Formula, Space group, Case, Theory, Calculated band gap [eV], observed
bismuth oxyselenide, No. 139, "(101) facet, 7.5 Å thin film", HSE06@PBE, 2.5, -
HZO, No. 59, "(100) facet, 3.6 Å thin film", PBE0@PBE, 6.2, -
Ge2SSe, No. 11, -, rev-vdW-DF2, 0.9, "Ge2SSe (alloy, Pnma): band gap = 1.28 eV (optical absorption)"
LaH3O3, P63/m, -, WC, 3.9, -